First-principles data

Within HSE, Na2NiH6 (Fm-3m) is found to have a computed electronic band gap of 4.11 eV.
Hf3N2 (R-3c) was studied in r²SCAN, where its rigidity modulus equals 138 GPa, its E-modulus equals 344 GPa, its ν equals 0.24, its calculated density equals 13.5 g/cc, its bulk modulus B equals 224 GPa and its elastic anisotropy index Aᵁ equals 0.00.
Al5O8 (P63mc) was studied in HSE, where its magnitude of the largest O magnetic moment within atomic spheres equals 0.29 μB.
Within r²SCAN, Sm3ReO8 (P2_1/c) is found to have a volume of 12.8 Å^3/atom. Experimentally, Sm3ReO8 (P21/c) has a volume of 12.89 Å³/atom (diffraction).
Within r2SCAN+rVV10, CsLuMnS3 (Cmcm) is found to have a first-neighbor distance r(Mn–S) of 2.34 Å, a first-neighbor distance r(Lu–S) of 2.70 Å and a first-neighbor distance r(Cs–S) of 3.50 Å.
Y2Rh3CuGe4 (P-4m2) was studied in r²SCAN, where its Vzz at the Y nucleus equals 3.34 ×10²¹ V/m², its EFG asymmetry parameter η at the Y site equals 0.41, its Vzz at the Cu nucleus equals 2.11 ×10²¹ V/m², its EFG asymmetry parameter η at the Cu site equals 0.00, its magnitude of CQ(Cu) equals 11.2 MHz and its Cu NQR frequency ν_NQR (highest line) equals 5.61 MHz.
Within r²SCAN, the 193Ir Mössbauer spectrum of Ni2Rh5Ir2 (P-1) is found to have an Ir Mössbauer shift δ (w.r.t. Ir metal) of 0.77 mm/s.
Cs4YI7 (C2/m) was studied in r2SCAN+rVV10, where its volume equals 51.4 Å^3/atom.
Within r²SCAN, WPt12Sn3 (P4/mmm) is found to have a W 5d orbital occupancy per atom of 4.7, a normalized first moment of the occupied W 5d projected density of states about EF of -4.12 eV, a Pt 5d orbital occupancy per atom of 9.0, a normalized first moment of the occupied Pt 5d projected density of states about EF of -3.91 eV, a Sn 5s orbital occupancy per atom of 1.4 and a normalized first moment of the occupied Sn 5s projected density of states about EF of -8.71 eV.
Within r²SCAN, AgAu4Zn3 (I4/mmm) is found to have an average Ag Bader charge of 0.15 e, an average Au Bader charge of -0.50 e and an average Zn Bader charge of 0.61 e.
CaZr3N4 (P6_3/mmc) was studied in r²SCAN, where its ratio of absorption cross-section to particle volume for a small sphere suspended in water at wavelengths of 400 to 700 nm equals 33 μm²/μm³ and its ratio of absorption cross-section to particle volume for a small sphere suspended in water at wavelengths of 700 to 1350 nm equals 7.4 μm²/μm³.
Sc2MgRu (P4/mmm) was studied in r²SCAN, where its DOS at the Fermi level equals 0.41 per eV per atom.